Computed values

[DFT-PBE] MoTaW2 [P4/mmm] (remark: without LO-TO splitting): highest zone-center phonon = 226 cm-1
[MACE-MPA-0 (machine-learned potential)] beta-elemental tin [No. 141] (remark: without LO-TO splitting): highest zone-center phonon = 109 cm-1 [experimental value: highest zone-centre phonon 125.1 cm⁻¹ (beta-Sn, body-centred tetragonal, 300 K, Raman scattering)]
[DFT (r2SCAN)] MoNbTa [No. 156] (remark: without LO-TO splitting): highest zone-center phonon = 208 cm-1
[DFT (r2SCAN)] Mo3HfN4 [No. 187] (remark: without LO-TO splitting): highest zone-center phonon = 634 cm-1
[DFT-PBEsol] C49 TiSi2 [Cmcm] (remark: without LO-TO splitting): highest zone-center phonon = 467 cm-1
[PET-OMat-S (machine-learned potential)] PtCuAl3 [P3m1] (remark: without LO-TO splitting): highest zone-center phonon = 352 cm-1
[SevenNet-l3i5+D3(BJ) (machine-learned potential)] lithium azide [No. 166] (remark: without LO-TO splitting): highest zone-center phonon = 2270 cm-1 [experimental value: LiN3 (C2/m): highest zone-centre phonon 2092 cm⁻¹ (infrared-active asymmetric azide stretch)]
[DFT-PBEsol] AuLi3 [No. 225] (remark: without LO-TO splitting): highest zone-center phonon = 378 cm-1
[rigid-ion Morse (force field)] ZnMgO2 [No. 166], uniaxial [1-100] strain of +1.6% (remark: without LO-TO splitting): highest zone-center phonon = 700 cm-1
[DFT-PBEsol] GaInP2 [No. 156] (remark: without LO-TO splitting): highest zone-center phonon = 352 cm-1 [experimental value: GaInP2 (alloy, F-43m): highest zone-centre phonon 372 cm⁻¹ (infrared transmission)]
[DFT-PBEsol] B1 columbium carbide, at p = 6 GPa (remark: without LO-TO splitting): highest zone-center phonon = 562 cm-1 [experimental value: NbC (Fm-3m) at ambient pressure: zone-centre TO phonon 567 cm⁻¹ (zone-centre optical mode, TO and LO not distinguished)]
[DFT-PBEsol] T2-Al2MgC2 [No. 164] (remark: without LO-TO splitting): highest zone-center phonon = 651 cm-1
[DFT-PBEsol] Zn2STe [No. 156], at p = 2 GPa (remark: without LO-TO splitting): highest zone-center phonon = 311 cm-1
[DFT-PBEsol] 2H-copper indium oxide (remark: without LO-TO splitting): highest zone-center phonon = 716 cm-1 [experimental value: CuInO2 (3-layer polytype, R-3m): highest zone-centre phonon 678 cm⁻¹ (powder, Raman)]
[PET-OMat-S (machine-learned potential)] titanium dicarbide [No. 191], same cell size and shape as TiB2 (remark: without LO-TO splitting): highest zone-center phonon = 459 cm-1
[PET-OMAD-S (machine-learned potential)] PbAgLi2 [No. 216] (remark: without LO-TO splitting): highest zone-center phonon = 302 cm-1